Computed values

- MgZr3Ir4 [R-3m]: DFT-r2SCAN volume 17.3 Å³ per atom
- PdBi [P63/mmc]: DFT-r2SCAN volume 22.6 Å³ per atom [lab value: volume = 22.04 Å³/atom (diffraction)]
- tetragonal YAg6Ga2 [P4/mmm]: DFT-r2SCAN volume 18.6 Å³ per atom
- rhombohedral Y2PtAl3 [R-3m]: DFT-r2SCAN volume 19.3 Å³ per atom
- monoclinic YSc2 [C2/m]: DFT-r2SCAN volume 27.7 Å³ per atom
- monoclinic Cr5O8 [C2/m]: r²SCAN+U volume 9.8 Å³ per atom
- triclinic C18H15Cl3CoN2 [P-1]: r²SCAN+rVV10 volume 10.6 Å³ per atom
- cubic Ni7Au [Fm-3m]: DFT-r2SCAN volume 11.5 Å³ per atom
- triclinic C10H12IN3O [P-1]: r²SCAN+rVV10 volume 10.2 Å³ per atom
- trigonal CsScSnF6 [P3]: DFT-r2SCAN volume 19.9 Å³ per atom
- CsErP2O7 [P21/c]: DFT-r2SCAN volume 16.6 Å³ per atom
- La4GaAsSe2 [P2/m]: r²SCAN+rVV10 volume 29.4 Å³ per atom
- Tl2Cu2ZrS4 [C2/m]: DFT-r2SCAN volume 21.2 Å³ per atom
- rhombohedral CrTi3Se6 [R-3]: DFT-r2SCAN volume 20.6 Å³ per atom
- monoclinic KNH2SeO3 [P2_1/c]: r²SCAN+rVV10 volume 13.1 Å³ per atom [lab value: volume = 13.79 Å³/atom (298 K, diffraction)]
- trigonal CsNaTcI6 [P312]: r²SCAN+rVV10 volume 46.6 Å³ per atom
- orthorhombic NiCuGa2 [Pnma]: DFT-r2SCAN volume 13.0 Å³ per atom
- monoclinic Cs3Y2HfS6 [C2/m]: r²SCAN+rVV10 volume 27.1 Å³ per atom
- rhombohedral Mg3Au4Ge [R-3m]: DFT-r2SCAN volume 17.6 Å³ per atom
- triclinic C22H23ClN2O3 [P1]: r²SCAN+rVV10 volume 8.8 Å³ per atom
- rhombohedral CoCuSn6 [R-3]: DFT-r2SCAN volume 23.1 Å³ per atom
- monoclinic BaScF5 [C2/c]: DFT-r2SCAN volume 13.6 Å³ per atom
- triclinic C16H14IN3O2 [P1]: r²SCAN+rVV10 volume 10.2 Å³ per atom [lab value: volume = 10.90 Å³/atom (293 K, diffraction)]
- MgVN2 [P2/c]: DFT-r2SCAN volume 9.4 Å³ per atom